Simulation summary

According to r2SCAN meta-GGA, PdRh₄Ta₅ (space group P4/mmm) has a Ta 5d partial density of states at the Fermi level per eV per Ta atom of 0.91, a Rh 4d partial density of states at the Fermi level per eV per Rh atom of 0.38 and a Pd 4d partial density of states at the Fermi level per eV per Pd atom of 0.28.
According to r2SCAN meta-GGA, Nb₂O₃F₃ (space group R3̄m) has a magnetic moment of 0.00 μ_B/atom.
According to r2SCAN+U, Tl2PbUBr8 (space group P-1) has an electric field gradient (EFG) Vzz at thallium nuclei of 13.2 ×10²¹ V/m², a Tl quadrupolar asymmetry parameter ηQ of 0.49, an electric field gradient (EFG) Vzz at lead nuclei of -26.9 ×10²¹ V/m² and a Pb quadrupolar asymmetry parameter ηQ of 0.33.
According to r2SCAN meta-GGA, AuK₂PO₄ (space group P2₁/m) has an average net Bader charge per K atom of 0.87 e, an average net Bader charge per Au atom of 0.40 e, an average net Bader charge per P atom of 3.83 e and an average net Bader charge per O atom of -1.49 e.
According to r2SCAN meta-GGA, GaZn₅Cu₆ (space group Cmmm) has a volume-specific absorption cross-section σ_abs/V of a small sphere in H₂O (400–700 nm) of 22 μm²/μm³ and a volume-specific absorption cross-section σ_abs/V of a small sphere in H₂O (700–1350 nm) of 0.79 μm²/μm³.
According to r2SCAN meta-GGA, ordered Ba₁.₅Sr₀.₅AmIrO₆ (space group P4̄) has a Fermi-level density of states g(EF) in the presence of SOC of 0.34 per eV per atom.
According to r2SCAN+rVV10, Ba4AgTe3 (space group Pmmm) has a volume-specific absorption cross-section σ_abs/V of a small sphere in H₂O (400–700 nm) of 7.5 μm²/μm³ and a volume-specific absorption cross-section σ_abs/V of a small sphere in H₂O (700–1350 nm) of 3.3 μm²/μm³.
According to r2SCAN+rVV10, Rb2SrCd2Te4 (space group C2/m) has an enthalpy of formation of -1.16 eV atom⁻¹.
At the r2SCAN meta-GGA level, WTiCe₂N₆ (space group P2₁/c) shows an electric field gradient (EFG) Vzz at titanium nuclei of 1.42 ×10²¹ V/m², a Ti quadrupolar asymmetry parameter ηQ of 0.69, an absolute value of the nuclear quadrupole coupling constant of titanium of 8.46 MHz, a highest Ti NQR frequency of 1.72 MHz, an electric field gradient (EFG) Vzz at tungsten nuclei of 8.39 ×10²¹ V/m² and a W quadrupolar asymmetry parameter ηQ of 0.96.
According to r2SCAN shifted to the HSE06 gap, TiMgTeO₆ (space group P3̄1c) has an index of refraction at 589 nm for light polarized perpendicular to the c-axis of 2.11 and a c-axis refractive index at 589 nm of 1.93.
According to r2SCAN with spin–orbit coupling, AlCs₅H₈ (space group I4̄) has a magnitude of the valence-band spin splitting of 22 meV and a conduction-band spin splitting Δc of 0.00 meV.
At the r2SCAN+rVV10 level, ordered SnTe₀.₂₅Se₀.₇₅ (space group Pm) shows a Pugh's ductility index (B/G) of 1.85, a speed of sound (longitudinal) of 3.31 km s⁻¹, a transverse acoustic velocity of 1.85 km s⁻¹, a mean sound speed of 2.06 km s⁻¹, a ΘD of 202 K and a theoretical minimum κL of 0.42 W/m·K.
According to r2SCAN meta-GGA, GaNi₄V (space group C2/m) has an average net Bader charge per V atom of 1.12 e, an average net Bader charge per Ni atom of -0.33 e and an average net Bader charge per Ga atom of 0.21 e.
According to r2SCAN meta-GGA, Sc₂Se (space group Pnma) has an enthalpy of formation of -1.20 eV atom⁻¹.
At the r2SCAN meta-GGA level, NiZrSb (space group Pnma) shows an ε1 at 633 nm of 6.0 and an ε″(633 nm) of 19.
At the r2SCAN+rVV10 level, SbAs₂ (space group C2/m) shows an interband contribution to ε2 at 0.5 eV of 9.5, an interband contribution to ε2 at 0.75 eV of 10, an interband contribution to ε2 at 1 eV of 8.6, an interband contribution to ε2 at 1.25 eV of 7.8, an interband contribution to ε2 at 1.5 eV of 8.3 and an interband contribution to ε2 at 2 eV of 10.
At the r2SCAN meta-GGA level, Ta₂HfB₄ (space group Immm) shows a reflectivity (450 nm) of 47 %, a reflectivity (550 nm) of 52 %, a reflectivity (633 nm) of 53 % and a reflectivity (650 nm) of 53 %.
According to r2SCAN meta-GGA, SnCo₂Sc₈ (space group C2/m) has an enthalpy of formation of -0.21 eV atom⁻¹.
According to r2SCAN meta-GGA, Co₂VNbGe₂ (space group Pm) has an electron occupation of the 4d subshell per niobium atom of 4.2, a niobium 4d band centre (filled states only, valence band top at zero) of -2.28 eV, an electron occupation of the 3d subshell per vanadium atom of 3.9, a vanadium 3d band centre (filled states only, valence band top at zero) of -1.51 eV, an electron occupation of the 3d subshell per cobalt atom of 7.9 and a cobalt 3d band centre (filled states only, valence band top at zero) of -1.76 eV.
According to r2SCAN with spin–orbit coupling, Li5AgCl6 (space group C2/m) has a magnitude of the valence-band spin splitting of 0.00 meV, a VB spin-splitting coefficient α of 0.00 eV Å, a conduction-band spin splitting Δc of 0.00 meV and a conduction-band spin-splitting constant α of 0.00 eV Å.
At the r2SCAN meta-GGA level, Ba2MgZn2 (space group C2/c) shows an average net Bader charge per Ba atom of 1.04 e, an average net Bader charge per Mg atom of 0.40 e and an average net Bader charge per Zn atom of -1.24 e.
According to r2SCAN+rVV10, SnI₄ (space group P4̄3m) has a calculated minimum direct band gap of 1.11 eV and a calculated energy gap including spin-orbit interaction of 0.85 eV. Experiment gives SnI4 (Pa-3) an optical gap of 2.6 eV (film, UV-vis absorption).
At the r2SCAN meta-GGA level, Sn₈AuLa₂ (space group P4/mmm) shows a plasma frequency of 4.84 eV, a vF,rms of 7.11 ×10⁵ m/s, a ρ0λ product of 16.1 ×10⁻¹⁶ Ω m², an ωp,min of 4.43 eV, a maximum Drude plasma frequency of 5.03 eV and a ρλ product along the best axis of 15.6 ×10⁻¹⁶ Ω m².
At the r2SCAN meta-GGA level, GaPd₃Y₂Si₄ (space group P4̄m2) shows a calculated band gap Eg of 0.00 eV.
At the r2SCAN meta-GGA level, GaCu₂Ba (space group P6₃/mmc) shows an electron occupation of the 4p subshell per gallium atom of 3.2 and a gallium 4p band centre (filled states only, Fermi level at zero) of -2.38 eV.
According to r2SCAN+rVV10, Cs₂SiIBr₅ (space group I4mm) has an ab-plane hole mass of 2.0 m_e and a c-axis hole mass mh,c of 0.84 m_e.
According to r2SCAN+U, Fe₂Ba₃Ge₄O₁₄ (space group C2) has an average volume per atom of 14.5 Å^3/atom.
According to r2SCAN+rVV10, C24H38N2O4 (space group P-1) has an electron occupation of the 2p subshell per nitrogen atom of 3.7 and a nitrogen 2p band centre (filled states only, valence band top at zero) of -6.80 eV.
At the r2SCAN meta-GGA level, hexagonal NiFeGe shows an average net Bader charge per Fe atom of 0.44 e, an average net Bader charge per Ni atom of -0.31 e and an average net Bader charge per Ge atom of -0.13 e.
According to r2SCAN meta-GGA, LaAlGe2 (space group Cmcm) has a density of states at the Fermi energy of 0.36 per eV per atom.
According to HSE06 hybrid DFT, NpYLa₂O₈ (space group P2/m) has a calculated band gap Eg of 1.91 eV.
According to r2SCAN+U shifted to the HSE06 gap, Co₃NiBaO₈ (space group R3̄m) has an index of refraction at 589 nm for light polarized perpendicular to the c-axis of 2.18 and a c-axis refractive index at 589 nm of 2.21.